Simulation summary

Compound & Symmetry & System & experimental value & Method & Remark & Result \\
\hline
NbSbCl & P3m1 & - & - & PBE+D3(BJ) & - & volumetric mass density 6.412 g cm⁻³; average nearest-neighbor distance ⟨d$_{NN}$⟩ 2.661 Å; unit-cell edge length a 3.168 Å; c-axis lattice parameter 7.451 Å; mean bond length between the Nb site and its 3 nearest neighbours 2.509 Å \\
La$_{2}$ScGaO$_{6}$ & Fm$\bar{3}$m & - & - & DFT (PBEsol) & - & ΔH$_{f}$ -3.12 eV/atom \\
Li2BaSrCl6 & P4/mmm & - & - & PET-MAD-S 1.6 (machine-learned potential) & - & ΔH$_{f}$ -2.48 eV/atom \\
NaCl-type barium monotelluride & - & -1.2% uniaxial strain along [001] & - & DFT (PBE) & without LO-TO splitting & top zone-centre optical mode 98 1/cm \\
Hg2CdSTe2 & Imm2 & - & - & RPBE+D3 & doubtful: it includes the strain energy of another functional's geometry & ΔH$_{f}$ -0.17 eV/atom \\
KBBF (KBe$_{2}$BO$_{3}$F$_{2}$) & - & -1.5% biaxial strain in the (0001) plane & - & DFT (PBE) & - & electron band mass 0.59 m0 \\
ordered GeS$_{0.25}$Se$_{0.75}$ & Pm & at 2 GPa & - & rev-vdW-DF2 & - & unit-cell edge length a 4.237 Å; lattice parameter b 3.821 Å; c-axis lattice parameter 10.65 Å; volumetric mass density 5.387 g cm⁻³; average nearest-neighbor distance ⟨d$_{NN}$⟩ 2.533 Å \\
NbVN$_{2}$ & P3m1 & +2% uniaxial strain along [1-100], other dimensions held & - & DFT (PBE) & - & avg. Fermi velocity v$_{F}$ 2.555 10⁵ m/s; E(ε) − E(0) 3.580 meV/atom; σ (uniaxial, tension positive) 5.095 GPa \\
ordered Cd$_{0.5}$Zn$_{0.5}$Te & P$\bar{4}$m2 & - & - & rev-vdW-DF2 & without LO-TO splitting & top zone-centre optical mode 147 1/cm \\
Ir$_{2}$AgCuAl$_{12}$ & P3m1 & at 5 GPa & - & vdW-DF-C09 & - & calculated E$_{g}$ 0.00 eV \\
TlGaSeTe & Fmmm & - & - & MACE-MPA-0 (machine-learned potential) & - & average volume per atom 30.7 Å³/atom \\
elemental silver (Ag) & Fm$\bar{3}$m & - & volume = 16.87 Å³/atom (diffraction) & r²SCAN+rVV10 & - & average volume per atom 17.0 Å³/atom \\